First-principles data

With PBEsol+D3, we obtain for As2S2Se [R3m] (ε_biax = -1% in the (0001) plane) a reciprocal of the direction-averaged inverse hole effective mass of 0.437 m_e.

Calculations on C10H6Tl2F4N4 [C2/m] (under 3 GPa) with GLLB-SC (remark: doubtful) yield a reciprocal of the direction-averaged inverse hole effective mass of 2.514 m_e.

Calculations on Cs2Cu2HfSe4 [P1] with r2SCAN (remark: doubtful) yield a reciprocal of the direction-averaged inverse hole effective mass of 0.985 m_e.

With optB88-vdW, we obtain for α-B [R-3m] (+0.8% biaxial strain in the (11-20) plane) a reciprocal of the direction-averaged inverse hole effective mass of 0.303 m_e. When unstrained B (β-rhombohedral, R-3m) is measured, the hole mass is 1.8 m_e.

With r2SCAN, we obtain for MgN4SiY2 [I-42m] a reciprocal of the direction-averaged inverse hole effective mass of 1.555 m_e, an isotropic shear modulus μ (Hill approximation) of 35.74 GPa, a VRH-averaged elastic modulus E of 98.10 GPa, an elastic stiffness c11 of 188.5 GPa and an elastic stiffness c12 of 95.71 GPa.

Calculations on Ga2O6Sr3 [R-3c] with r2SCAN (remark: doubtful) yield a reciprocal of the direction-averaged inverse hole effective mass of 3.561 m_e.

Calculations on Cd2HfO6Ti [R3] (-1.5% strain applied along the [0001] axis) with r2SCAN (remark: doubtful) yield a reciprocal of the direction-averaged inverse hole effective mass of 1.444 m_e.

With WC, we obtain for FNa3Te [Pm-3m] (ε_biax = +0.5% in the (001) plane) (remark: doubtful) a reciprocal of the direction-averaged inverse hole effective mass of 0.787 m_e.

Calculations on BrH3Pb [Cmc21] with r²SCAN-L yield a reciprocal of the direction-averaged inverse hole effective mass of 1.394 m_e.

With AK13, we obtain for Se2W [P-6m2] (remark: doubtful) a reciprocal of the direction-averaged inverse hole effective mass of 0.660 m_e. Experiment gives Se2W (1H monolayer, P63/mmc) a hole mass of 0.4 m_e (monolayer, doped, scanning SET compressibility).

With rev-vdW-DF2, we obtain for BrFO2 [Cc] (remark: doubtful: two programs disagree under rev-vdW-DF2) a reciprocal of the direction-averaged inverse hole effective mass of 1.799 m_e.

Calculations on Ag2SiTe3 [Cc] with r2SCAN yield a reciprocal of the direction-averaged inverse hole effective mass of 0.202 m_e.